Within GGA-PBE, Li2I3 (R-3c) is found to have a volume of 32 Å³ per atom.

In experiments on GeTe (Fm-3m), the volume is 26.81 Å³/atom (diffraction). Within GGA-PBE, α-GeTe (R3m) is found to have a volume of 28 Å³ per atom.

GaNbS4 (P2/m) was studied in PBE+D3(BJ), where its volume equals 19 Å³ per atom.

Within GGA-PBE, ordered Cd0.2Hg0.8Te (I-4m2) ((100) in-plane biaxial strain of +1.5%) is found to have a volume of 37 Å³ per atom.